Simulation summary

HSEsol gives ordered Zr2Se0.75S0.25 (Imm2, #44) an average volume per atom of 20.8 Å³ per atom.

r2SCAN meta-GGA predicts that ScTaO4 (C2/c) has a static dielectric constant ε0 of 26.4.

DFT-LDA predicts that Sc2SiGeTe6 (R3) (remark: without LO-TO splitting) has a highest Γ-point phonon frequency of 413 cm^-1.

DD-r²SCANH predicts that HfZrGe2O8 (I-4m2) (+0.8% biaxial strain in the (100) plane) has a calculated band-gap energy of 7.30 eV.

DFT (PBEsol) predicts that CuBS2 (P21, #4) has a formation enthalpy of -0.33 eV per atom.

HSE06 hybrid DFT predicts that KInRuH6 (P312, #149) has a calculated band-gap energy of 3.32 eV.

r2SCAN meta-GGA predicts that ordered In0.25Ga0.75As0.25Sb0.75 (Cm, #8) (at 6 GPa) has an average volume per atom of 21.5 Å³ per atom.

AM05 predicts that YCoAl5 (P4/mmm) has an average volume per atom of 16.8 Å³ per atom.

DFT (PBEsol) gives lanthanum tungsten nitride (LaWN3) (Pmc21, #26) (remark: doubtful: the gap is so narrow that the bands may be crossed or inverted) a calculated minimum direct band gap of 0.649 eV. Experimentally, LaWN3 (R3c) has a smallest direct gap of 2.2 eV (powder).

BEEF-vdW predicts that Rh3CuAl4 (P4/mmm, #123) has an average volume per atom of 13.6 Å³ per atom.

rVV10 gives ZrMoS3Te (P3m1, #156) (at 4 GPa) a lowest Γ-point phonon frequency excluding acoustic modes (imaginary reported as negative) of 31.70 cm^-1.

r²SCAN50 gives AuCrS2 (R-3m, #166) (-2% biaxial strain in the (10-10) plane) a maximum atom-resolved spin moment of 3.010 μ_B, a ΔE vs. the undeformed cell of 12.65 meV atom⁻¹ and a mean in-plane stress (negative in compression) of -5.297 GPa.

rev-vdW-DF2 predicts that HfPtS2Se2 (Cm) (remark: doubtful: the cells may differ in a second way, such as a distortion that only some of them made, so their differences needn't come from the stated change) has a hole effective mass (harmonic mean over directions) of 0.732 mₑ, a G_Hill of 19.38 GPa and a Young's modulus (Voigt–Reuss–Hill average) of 49.90 GPa.

SOGGA gives CoNi2Cu3Sn6 (R-3, #148) a calculated band-gap energy of 0.00 eV.

r2SCAN meta-GGA gives ScZrN2 (P4/mmm, #123) a calculated band-gap energy of 0.00 eV.

rVV10 gives ordered Hf0.5Zr0.5SeTe (P-3m1, #164) (+0.5% biaxial strain in the (0001) plane) an electronic density of states near the Fermi level (within about 0.2 eV) of 0.265 states/eV per atom, a ΔE vs. the undeformed cell of 0.419 meV atom⁻¹ and a mean in-plane stress (negative in compression) of 0.505 GPa.